DFT results

Compound, Symmetry, Method, Remark, Result, experiment
B₃PN₂, "Cmc2₁, #36", DFT-PBE, -, mean high-frequency relative permittivity 6.696; mean long-wavelength refractive index 2.588, -
Ba₄F₄BrClI₂, "I4mm, #107", DFT (r2SCAN), -, mean high-frequency relative permittivity 3.137; mean long-wavelength refractive index 1.771; birefringence Δn (ne − no) -0.037, -
Li8Ge2SO7, Pm, DFT-PBE, -, mean high-frequency relative permittivity 3.219; mean long-wavelength refractive index 1.794, -
Hf₂ZrSnO₈, "P1, #1", DFT-PBEsol, -, mean high-frequency relative permittivity 4.940; mean long-wavelength refractive index 2.223, -
LiC, "Immm, #71", DFT (r2SCAN), -, mean high-frequency relative permittivity 3.138; mean long-wavelength refractive index 1.772, -
CsRbTeBr₆, "F4̄3m, #216", DFT-PBE, -, mean high-frequency relative permittivity 3.676; mean long-wavelength refractive index 1.917; birefringence Δn (ne − no) 0.000, -
KYO₂, "R3̄m, #166", DFT-PBEsol, -, mean high-frequency relative permittivity 3.625; mean long-wavelength refractive index 1.904; birefringence Δn (ne − no) -0.151, -
ordered YTa₀.₅Nb₀.₅O₄, "P2, #3", DFT-PBEsol, -, mean high-frequency relative permittivity 4.857; mean long-wavelength refractive index 2.204, -
MgCd2SeTe2, P3m1, DFT-PBE, doubtful, mean high-frequency relative permittivity 7.382; mean long-wavelength refractive index 2.717, -
Pb2ZrSnO6, Fm-3m, DFT-PBE, -, mean high-frequency relative permittivity 6.461; mean long-wavelength refractive index 2.542; birefringence Δn (ne − no) 0.000, -
LaSiGeNbO₈, "I4̄m2, #119", DFT-PBEsol, -, mean high-frequency relative permittivity 4.724; mean long-wavelength refractive index 2.174; birefringence Δn (ne − no) 0.141, -
ordered Sc₀.₅In₀.₅N, "R3m, #160", DFT-PBEsol, -, mean high-frequency relative permittivity 7.093; mean long-wavelength refractive index 2.663, -
Cs2MgZnF6, Fm-3m, DFT-PBEsol, -, mean high-frequency relative permittivity 2.640; mean long-wavelength refractive index 1.625; birefringence Δn (ne − no) 0.000, -
natisite-type Li₂TiGeO₅, -, DFT-PBEsol, -, mean high-frequency relative permittivity 3.775, -
Sc₃InAl₂N₆, "Cm, #8", DFT-PBEsol, doubtful, mean high-frequency relative permittivity 8.568; mean long-wavelength refractive index 2.927, -
ordered Na₀.₂₅Li₀.₇₅I, "Pm3̄m, #221", DFT-PBEsol, -, mean high-frequency relative permittivity 4.052; mean long-wavelength refractive index 2.013; birefringence Δn (ne − no) 0.000, -
NaPb₂LaTi₄O₁₂, "P4̄2m, #111", DFT-PBE, -, mean high-frequency relative permittivity 7.492; mean long-wavelength refractive index 2.737, -
Mg3Zn3Te2Se4, Cm, DFT-PBEsol, -, mean high-frequency relative permittivity 6.486; mean long-wavelength refractive index 2.547, -
cubic BaF2, Fm-3m, DFT-PBEsol, -, mean high-frequency relative permittivity 2.416; mean long-wavelength refractive index 1.554; birefringence Δn (ne − no) 0.000, "electronic permittivity = 2.1, refractive index = 1.5 (emission peak 310 nm)"
Mg2SnGeN4, Pc, DFT-PBEsol, -, mean high-frequency relative permittivity 5.590; mean long-wavelength refractive index 2.364, -
Y₃InO₆, "Pc, #7", DFT-PBEsol, -, mean high-frequency relative permittivity 4.507; mean long-wavelength refractive index 2.123, -
TlGaTe₂, "I4/mcm, #140", DFT-PBE, doubtful, mean high-frequency relative permittivity 13.26; mean long-wavelength refractive index 3.641, -
BaSrHfTiO6, Pmmm, DFT-PBE, -, mean high-frequency relative permittivity 5.375; mean long-wavelength refractive index 2.318, -
Li3P, P6/mmm, DFT-PBEsol, -, mean high-frequency relative permittivity 5.317; mean long-wavelength refractive index 2.306, -
ordered MgZnSn₀.₅Si₀.₅O₄, "Imm2, #44", DFT (r2SCAN), -, mean high-frequency relative permittivity 3.628; mean long-wavelength refractive index 1.905, -
cubic BAs, "F4̄3m, #216", DFT-PBE, -, mean high-frequency relative permittivity 9.868; mean long-wavelength refractive index 3.141; birefringence Δn (ne − no) 0.000, "refractive index = 3.04 (zincblende, at 908 nm)"
ScF₃, "Pm3̄m, #221", DFT-PBEsol, -, mean high-frequency relative permittivity 2.254; mean long-wavelength refractive index 1.501; birefringence Δn (ne − no) 0.000, "refractive index = 1.401 (at 589 nm, only one index listed)"
ordered Na₀.₇₅Li₀.₂₅Br, "P4̄3m, #215", DFT-PBE, -, mean high-frequency relative permittivity 2.394; mean long-wavelength refractive index 1.547; birefringence Δn (ne − no) 0.000, -
B2PN, Cm, DFT (r2SCAN), -, mean high-frequency relative permittivity 7.361; mean long-wavelength refractive index 2.713, -
cubic Rb₂SnBr₆, -, DFT-PBEsol, doubtful, mean high-frequency relative permittivity 3.646; mean long-wavelength refractive index 1.909, -
YSc₂AlN₄, "C2/m, #12", DFT-PBE, doubtful, mean high-frequency relative permittivity 9.683; mean long-wavelength refractive index 3.112, -
gamma-CuI, F-43m, DFT-PBEsol, doubtful, mean high-frequency relative permittivity 6.804; mean long-wavelength refractive index 2.608, "electronic permittivity = 4.84, refractive index = 2.346 (at 589 nm, 298 K)"